Simulation summary

crystal & symmetry & case & functional & V/N [Å³/atom] & experiment \\
\hline
TaNbO4 & Cmmm & at 20 GPa & DFT (PBEsol) & 10.9 & - \\
In4Se3S & P3m1 & - & PET-MAD-S 1.6+D3(BJ) (machine-learned potential) & 28.5 & - \\
Tl3AsSe2S & Cm & - & DFT (PBEsol) & 27.1 & - \\
orthorhombic Ti$_{2}$ZrPb$_{3}$O$_{9}$ & Pmm2 & (001) biaxial strain, ε = -1% & DFT (PBEsol) & 13.3 & - \\
trigonal Zn$_{5}$MgO$_{6}$ & P3m1 & (10$\bar{1}$0) biaxial strain, ε = -1.5% & rigid-ion Morse (force field) & 11.6 & - \\
luzonite Ga$_{0.75}$Al$_{0.25}$As & - & - & rSCAN & 22.9 & - \\
monoclinic ordered Mg$_{0.5}$Zn$_{0.5}$O & C2/m & pressure: 5 GPa & r2SCAN+D3(BJ)-ATM & 9.2 & - \\
monoclinic CGe$_{4}$Si$_{7}$ & Cm & - & DFT (LDA) & 18.4 & - \\
GaSbSeTe2 & R3m & - & DFT (LDA) & 26.7 & - \\
monoclinic PdPt$_{3}$Ge$_{2}$Si$_{2}$ & Pm & - & PET-OMat-S (machine-learned potential) & 16.1 & - \\
GeSi5N8 & R-3m & +1.5% biaxial strain in the (0001) plane & DFT (PBEsol) & 8.8 & - \\
rhombohedral MoSnLiNaO$_{6}$ & R3 & - & DFT (PBEsol) & 11.2 & - \\
orthorhombic Ga$_{8}$PAs$_{6}$Sb & Pmm2 & - & GFN1-xTB (tight binding) & 24.4 & - \\
A15 V3Sn & Pm-3n & +1% biaxial strain in the (001) plane & PET-OMat-S (machine-learned potential) & 15.4 & unstrained V3Sn (Pm-3n): volume 14.99 Å³/atom (diffraction) \\
trigonal SnZnCu$_{2}$O$_{4}$ & P$\bar{3}$m1 & - & DFT (PBEsol) & 13.0 & - \\
hexagonal AlBaGe & P$\bar{6}$m2 & - & PET-MAD-S 1.6 (machine-learned potential) & 28.3 & - \\
MnAu2 & I4/mmm & +1.6% biaxial strain in the (001) plane & optB86b-vdW & 16.6 & - \\
orthorhombic ScB$_{2}$N$_{3}$ & Cmcm & pressure: 4 GPa & rev-vdW-DF2 & 9.1 & - \\
monoclinic Ga$_{3}$In$_{2}$AlN$_{6}$ & Cm & +1.5% axial strain in the [100] direction & DFT (PBE) & 13.0 & - \\
tetragonal Sr$_{2}$BaGe$_{3}$O$_{9}$ & P4/mmm & (110) biaxial strain, ε = +4.5% & PET-OMAD-S (machine-learned potential) & 12.2 & - \\
AlCl3 & C2/m & -0.75% biaxial strain in the (001) plane & PBE+D3(BJ) & 22.1 & unstrained AlCl3 (C2/m): volume 22.09 Å³/atom (diffraction) \\
SrAl4 & I4/mmm & - & revPBE+D3(BJ) & 21.0 & - \\
cubic SnAuCdLi & F$\bar{4}$3m & - & DFT (r2SCAN) & 19.2 & - \\
demicheleite-(Br) (BiSBr) & Pnma & +2.4% axial strain in the [001] direction & PET-OMAD-S+D3(BJ) (machine-learned potential) & 25.1 & unstrained BiSBr (Pnma): volume 26.00 Å³/atom (diffraction) \\
β-Ge$_{3}$N$_{4}$ & - & (0001) biaxial strain, ε = -0.5% & PET-OMAD-S (machine-learned potential) & 12.3 & - \\
trigonal MoZrN$_{2}$ & P$\bar{3}$m1 & -1% axial strain in the [1$\bar{1}$00] direction & MACE-MPA-0 (machine-learned potential) & 11.4 & - \\
Na5MnO5 & C2/c & spins alternating (001) planes & PBE+U & 13.7 & - \\
rhombohedral AgMo & R$\bar{3}$m & - & PW91 & 16.6 & - \\
orthorhombic HfO$_{2}$ & Pca2$_{1}$ & - & DFT (PBEsol) & 10.9 & HfO2 (P21/c): volume 11.53 Å³/atom (diffraction) \\
monoclinic MoTa$_{3}$Hf$_{2}$C$_{6}$ & Cm & - & DFT (PBE) & 11.5 & - \\
rhombohedral Sb$_{2}$Se$_{3}$ & R$\bar{3}$m & - & PET-OMAD-S+D3(BJ) (machine-learned potential) & 24.8 & Sb2Se3 (Pnma): volume 26.92 Å³/atom (diffraction) \\
8H-SiC & - & (0001) biaxial strain, ε = +3% & PET-MAD-S 1.6 (machine-learned potential) & 10.9 & unstrained SiC (8-layer polytype, P63mc): volume 10.34 Å³/atom (diffraction) \\